DFT results

Compound & Symmetry & System & Method & Result & experiment \\
\hline
pyrite-type rhodium ditelluride & - & - & r²SCAN & density 8.66 g/cm³; energy above competing phases 37 meV/atom; cohesive energy 3.76 eV/atom; states at Fermi level 0.66 per eV per atom & density = 8.89 g/cm³ (pyrite, polycrystal, X-ray density from lattice parameter) \\
Ti$_3$RhB$_4$ & Pmmm, no. 47 & - & GGA-PBE & density 5.92 g/cm³; cohesive energy 6.80 eV/atom; states at Fermi level 0.38 per eV per atom & - \\
KSbSe$_2$ & C2/c, no. 15 & - & HSE & theoretical band gap 1.90 eV & - \\
Cs2Cr3ThO12 & R3 & - & GGA-PBEsol & volume 17.0 Å³ per atom & - \\
ordered Hf$_{0.5}$Ti$_{0.5}$H$_3$ & Pmna, no. 53 & - & r²SCAN & density 7.64 g/cm³; energy above competing phases 131 meV/atom; cohesive energy 3.41 eV/atom; states at Fermi level 0.26 per eV per atom & - \\
Hg4Bi5 & R-3m & - & r²SCAN & density 11.67 g/cm³; energy above competing phases 107 meV/atom; cohesive energy 1.37 eV/atom; states at Fermi level 0.44 per eV per atom & - \\
arsenious oxide & Fdd2, no. 43 & gap: HSE06, wavelength: 589, thickness: 500 & r²SCAN+rVV10 with independent particles and HSE06's gap & electronic permittivity by independent particles 3.75 & - \\
BeCN$_2$ & Cmc2$_1$, no. 36 & - & HSE & theoretical least direct gap 5.78 eV & - \\
thallium(I) hexafluoroarsenate & R-3, no. 148 & - & r²SCAN & volume 15.2 Å³ per atom & - \\
TlCuO & I-4m2, no. 119 & - & r²SCAN+rVV10 & formation energy -0.58 eV per atom & - \\
YCdSbTe & P3m1, no. 156 & - & HSE & formation energy -0.95 eV per atom & - \\
Ba$_3$Y$_4$O$_9$ & R32, no. 155 & - & r²SCAN & density 5.55 g/cm³; energy above competing phases 24 meV/atom; cohesive energy 6.47 eV/atom & - \\
KAu$_2$Sn$_2$ & I4/mmm, no. 139 & - & r²SCAN & formation energy -0.27 eV per atom & - \\
CoVO$_3$ & Cmcm, no. 63 & - & r²SCAN+U & formation energy -1.98 eV per atom & - \\
Dy4Ni2InGe4 & C2/m & - & r²SCAN & density 9.02 g/cm³; energy above competing phases -26 meV/atom; states at Fermi level 0.29 per eV per atom & - \\
PmAg$_5$Zn & P4$_2$/mmc, no. 131 & - & r²SCAN & formation energy -0.17 eV per atom & - \\
mercuric bromoiodide & Pmmn, no. 59 & - & an optimally tuned hybrid with spin-orbit coupling & theoretical band gap 2.64 eV & HgIBr (alloy, Cmc21): band gap = 2.7 eV (approximate absorption edge from UV-vis diffuse reflectance) \\
LiVBeH$_5$ & C2/c, no. 15 & - & r²SCAN & magnetic moment 0.00 μB per atom & - \\
rubidium hexafluorohafnate(IV) & I4/m, no. 87 & - & HSE & theoretical least direct gap 8.78 eV; density 3.64 g/cm³; energy above competing phases 21 meV/atom & - \\
BaLu$_2$F$_8$ & I-42m, no. 121 & - & GGA-PBE & volume 14.8 Å³ per atom & - \\
CsInBr$_4$ & I4$_1$/a, no. 88 & - & GGA-PBE & density 3.45 g/cm³; energy above competing phases 10 meV/atom; cohesive energy 2.64 eV/atom & - \\
GdGaWO$_6$ & P321, no. 150 & - & r²SCAN+U & formation energy -2.67 eV per atom & - \\
molybdenum sulfoselenide & P3m1, no. 156 & - & r²SCAN+D4 & exfoliation energy 19.7 meV/Å² & - \\
W$_2$Cl$_7$ & P4$_2$/mmc, no. 131 & - & r²SCAN+U+rVV10 & largest atomic moment 1.84 μB; magnetisation 0.00 T; lead of parallel spins over the best other order -66 meV per magnetic atom & - \\
Li$_3$Hg$_2$Re$_3$O$_{12}$ & I-4m2, no. 119 & - & r²SCAN & volume 22.6 Å³ per atom & - \\
Ca4FeO5 & C2/m & - & r²SCAN+U & theoretical least direct gap 2.84 eV & - \\
La2Au2In & P4/mbm & - & r²SCAN & magnetic moment 0.00 μB per atom & - \\
NaB2F7 & C2 & - & r²SCAN & formation energy -3.10 eV per atom & - \\
Sr$_2$VO$_3$Cl & P4/nmm, no. 129 & - & r²SCAN & formation energy -2.92 eV per atom & - \\
LiV$_2$Br$_2$Cl$_4$ & Pnn2, no. 34 & - & r²SCAN & magnetic moment 0.56 μB per atom & - \\
CaY$_2$HfO$_6$ & R3, no. 146 & - & HSE & volume 13.8 Å³ per atom & - \\
Mn$_5$FeP$_3$ & Ama2, no. 40 & - & GGA-PBE & density 6.73 g/cm³; energy above competing phases 59 meV/atom; cohesive energy 4.35 eV/atom; states at Fermi level 0.70 per eV per atom & - \\